Computed values

cubic perovskite SnBaO₃ by DFT-PBEsol → mass density 7.201 g cm⁻³, mean nearest-neighbour (NN) spacing 2.232 angstrom, a-axis lattice constant 4.123 angstrom, mean Sn-site bond distance (CN = 6) 2.062 angstrom [lab value: density = 7.24 g/cm³ (cubic, 298 K), a = 4.118 Å (powder X-ray diffraction)]
Cd₄Cu₄AsP₃ in P4̄3m by DFT-PBE → mass density 6.443 g cm⁻³, mean nearest-neighbour (NN) spacing 2.604 angstrom, a-axis lattice constant 6.079 angstrom, mean Cd-site bond distance (CN = 10) 2.878 angstrom
InBi in F-43m, -0.8% biaxial strain in the (110) plane by DFT-PBE → mass density 6.736 g cm⁻³, mean nearest-neighbour (NN) spacing 2.956 angstrom, distance from indium to the closest atom in its first coordination shell 2.956 angstrom, distance from In to its farthest first-shell neighbor 2.963 angstrom, (110) out-of-plane strain 0.732 %
GaIn₂SbAs₂ in P3m1 by DFT-PBE → mass density 5.300 g cm⁻³, mean nearest-neighbour (NN) spacing 2.647 angstrom, a-axis lattice constant 4.382 angstrom, lattice parameter c 21.52 angstrom, mean Sb-site bond distance (CN = 4) 2.745 angstrom